Calculated properties

formula	space group	system	functional	atomic volume [Å³/atom]	expt.
Ti3Se2S4	#12	under 4 GPa	HSE06+D3(BJ)	17.4	-
NiPtF6	#148	-	HSE06	12.5	volume 12.00 Å³/atom (diffraction)
Be3HgTe4	P-43m	-	MACE-MPA-0 (machine-learned potential)	26.0	-
Sr2SeH2	#139	-	SCAN	20.2	-
L11 PtCu	-	under 3 GPa	MEAM (force field)	13.6	-
Cd4MgS3Te2	#160	-	HISS+SOC	28.2	-
RbPBr6	#12	(001) in-plane biaxial strain of +3%	rev-vdW-DF2	34.5	-
CdSnGe2As4	#82	-	HSE03	27.0	-
LiScC	#216	uniaxial strain ∥ [111]: +1%	LDA	11.9	-
Ca2MgTe2S	Immm	-	SevenNet-0 (machine-learned potential)	28.2	-
TaNbAsSb	#44	-	r2SCAN	19.4	-
BaCaPbBi	Pmmm	-	MS-B86bl	35.2	-
SnPb3Se2Te2	#42	-	r2SCAN	32.5	-
InGaSb	#194	-	r2SCAN	24.4	-
Ti3Sb	#221	-	PET-OMat-S (machine-learned potential)	17.8	Ti3Sb (Pm-3n): volume 17.76 Å³/atom (diffraction)
La3SbBiAs	#15	under 1 GPa	PBEsol	31.8	-